DFT-PBEsol predicts that CuCoAl$_{2}$ in #123 (+2.4% uniaxial deformation along [110], cell otherwise fixed) has a density of states N(E) averaged over approximately E$_{F}$ ± 0.2 eV of 0.517 states/eV per atom, an average Fermi velocity of 4.269 10⁵ m/s, a total energy per atom referenced to zero strain of 6.097 meV/atom and an applied uniaxial stress (σ > 0 for tension) of 6.566 GPa.

DFT (r2SCAN) gives ReFeB8 in C2/m a density of states N(E) averaged over approximately E$_{F}$ ± 0.2 eV of 0.217 states/eV per atom.

TPSS gives zinc-blende HfN a density of states N(E) averaged over approximately E$_{F}$ ± 0.2 eV of 0.315 states/eV per atom.

DFT (LDA) predicts that FePd$_{3}$ in #12 (at the lattice parameters of Ni$_{3}$Fe) has a density of states N(E) averaged over approximately E$_{F}$ ± 0.2 eV of 0.974 states/eV per atom, an average Fermi velocity of 3.519 10⁵ m/s, a spin polarization near the Fermi level of -17.05 % and a max. atomic spin moment m$_{s}$ of 2.706 Bohr magnetons. In experiments on unstrained FePd3 (ordered AuCu3 type, Pm-3m), the ordered moment is 2.73 μB (for Fe).

revTPSS gives NiCoPd$_{2}$ in #156 a density of states N(E) averaged over approximately E$_{F}$ ± 0.2 eV of 1.178 states/eV per atom, an average Fermi velocity of 2.928 10⁵ m/s, a spin polarization near the Fermi level of -68.00 % and a max. atomic spin moment m$_{s}$ of 1.947 Bohr magnetons.

DFT-PBEsol predicts that FeSrCO$_{2}$ in #123 (under uniaxial strain of -3% in the [001] direction) has a density of states N(E) averaged over approximately E$_{F}$ ± 0.2 eV of 0.338 states/eV per atom, a spin polarization near the Fermi level of -3.55 %, a max. atomic spin moment m$_{s}$ of 1.838 Bohr magnetons and an applied uniaxial stress (σ > 0 for tension) of -13.34 GPa.

DFT (r2SCAN) predicts that hcp Y has a density of states N(E) averaged over approximately E$_{F}$ ± 0.2 eV of 1.869 states/eV per atom and an average Fermi velocity of 2.836 10⁵ m/s.

DFT-PBE predicts that CdPdSi in #69 (at 3 GPa) has a density of states N(E) averaged over approximately E$_{F}$ ± 0.2 eV of 0.325 states/eV per atom.

AM05 gives ZnCuS$_{2}$ in #26 a density of states N(E) averaged over approximately E$_{F}$ ± 0.2 eV of 0.669 states/eV per atom.

PBE+rVV10L gives Ru$_{2}$NbTi in #123 a density of states N(E) averaged over approximately E$_{F}$ ± 0.2 eV of 0.800 states/eV per atom and an average Fermi velocity of 3.300 10⁵ m/s.

DFT-PBE predicts that B1 CdTe (remark: doubtful) has a density of states N(E) averaged over approximately E$_{F}$ ± 0.2 eV of 0.454 states/eV per atom.

DFT (r2SCAN) predicts that TiScO$_{3}$ in #167 has a density of states N(E) averaged over approximately E$_{F}$ ± 0.2 eV of 0.247 states/eV per atom, a spin polarization near the Fermi level of 98.62 % and a max. atomic spin moment m$_{s}$ of 0.781 Bohr magnetons.